Calculated properties

When HfSSe (P$\bar{6}$m2) is calculated with PBE+D3(BJ) (remark: doubtful), the density of states within about 0.2 eV of the Fermi energy is 0.148 states/eV per atom.

We ran DFT-LDA on Cr$_{3}$S$_{6}$Ti (R3) and found that its density of states within about 0.2 eV of the Fermi energy is 0.378 states/eV per atom, its spin polarization ratio near the Fermi energy is -89.52 % and its max. atomic spin moment m$_{s}$ is 2.572 Bohr magnetons.

We ran DFT (PBE) on BaO$_{6}$Sc$_{2}$Sn (P4/mmm) (in the unit cell of BaAl$_{2}$SnO$_{6}$) and found that its density of states within about 0.2 eV of the Fermi energy is 0.306 states/eV per atom.

We ran DFT-LDA on In3GaN2As2 (Pmm2) and found that its density of states within about 0.2 eV of the Fermi energy is 0.208 states/eV per atom.

When CrGe$_{3}$La (P6$_{3}$/mmc) is calculated with DFT (PBEsol), the density of states within about 0.2 eV of the Fermi energy is 0.395 states/eV per atom, the spin polarization ratio near the Fermi energy is -31.14 % and the max. atomic spin moment m$_{s}$ is 1.853 Bohr magnetons. Experimentally, it has an ordered moment of 1.22 μB (for Cr, by neutron diffraction).

When WPtS4 (P2/m) (at 6 GPa) is calculated with TPSS, the density of states within about 0.2 eV of the Fermi energy is 0.477 states/eV per atom.

When beta-BFe is calculated with DFT (PBE), the density of states within about 0.2 eV of the Fermi energy is 0.785 states/eV per atom, the spin polarization ratio near the Fermi energy is -72.00 % and the max. atomic spin moment m$_{s}$ is 1.198 Bohr magnetons. In the lab, it shows an ordered moment of 1.1 μB (for Fe, 4 K, magnetisation).

When MoN$_{2}$Zr (P6$_{3}$/mmc) is calculated with DFT (PBEsol), the density of states within about 0.2 eV of the Fermi energy is 0.268 states/eV per atom.

We ran DFT (PBEsol) on PdIn (Pm-3m) (-1.5% uniaxial strain along [001], other dimensions held) and found that its density of states within about 0.2 eV of the Fermi energy is 0.341 states/eV per atom, its average Fermi velocity is 10.60 10⁵ m/s, its strain-induced change in total energy is 2.028 meV/atom and its longitudinal stress in uniaxial tension (+) or compression (−) is -2.497 GPa.

When B$_{8}$CrFe (C2/m) is calculated with r²SCAN+rVV10, the density of states within about 0.2 eV of the Fermi energy is 0.091 states/eV per atom.

When HfMo$_{2}$W$_{2}$Zr (Imm2) is calculated with DFT (PBE), the density of states within about 0.2 eV of the Fermi energy is 0.488 states/eV per atom.

When CMoNTi (P3m1) is calculated with rSCAN, the density of states within about 0.2 eV of the Fermi energy is 0.344 states/eV per atom.

We ran DFT (PBEsol) on Pt6AgZn (P4/mmm) (-1% uniaxial strain along [100]) and found that its density of states within about 0.2 eV of the Fermi energy is 0.774 states/eV per atom, its strain-induced change in total energy is 0.594 meV/atom and its longitudinal stress in uniaxial tension (+) or compression (−) is -1.297 GPa.

We ran DFT (PBE) on B$_{4}$MgSc (Pmmm) and found that its density of states within about 0.2 eV of the Fermi energy is 0.198 states/eV per atom.

We ran DFT-LDA on β′-AgZn (Pm$\bar{3}$m) and found that its density of states within about 0.2 eV of the Fermi energy is 0.236 states/eV per atom and its average Fermi velocity is 14.81 10⁵ m/s.

When BaO$_{4}$RuSr (I4mm) ((001)-plane biaxial strain: +2%) is calculated with DFT (PBEsol), the density of states within about 0.2 eV of the Fermi energy is 0.623 states/eV per atom, the strain-induced change in total energy is 10.20 meV/atom and the mean in-plane normal stress in the tension-positive convention is 5.531 GPa.

We ran LAK on AsIn$_{4}$N$_{3}$ (Amm2) and found that its density of states within about 0.2 eV of the Fermi energy is 0.104 states/eV per atom.

We ran rSCAN on L12 In$_{3}$Y and found that its density of states within about 0.2 eV of the Fermi energy is 0.456 states/eV per atom.

We ran PBE+D3(BJ) on BiSe$_{4}$Ta (P$\bar{6}$m2) and found that its density of states within about 0.2 eV of the Fermi energy is 0.738 states/eV per atom.

When As$_{2}$Cl$_{2}$CrZn$_{3}$ (Cmm2) (shear strain of +2.25% between the [010] and [001] directions) is calculated with PW91, the density of states within about 0.2 eV of the Fermi energy is 0.227 states/eV per atom, the spin polarization ratio near the Fermi energy is 95.82 % and the max. atomic spin moment m$_{s}$ is 3.695 Bohr magnetons.

We ran MS2 on Nb$_{2}$W$_{5}$ (C2/m) ((010)-plane biaxial strain: -1.5%) and found that its density of states within about 0.2 eV of the Fermi energy is 0.418 states/eV per atom.

When Ag7In3 (P3m1) is calculated with r²SCAN+rVV10, the density of states within about 0.2 eV of the Fermi energy is 0.317 states/eV per atom.

We ran r2SCAN meta-GGA on Ag$_{2}$H (P$\bar{3}$m1) and found that its density of states within about 0.2 eV of the Fermi energy is 0.121 states/eV per atom.

When TiZrVSi6 (P2) is calculated with r2SCAN meta-GGA, the density of states within about 0.2 eV of the Fermi energy is 0.326 states/eV per atom.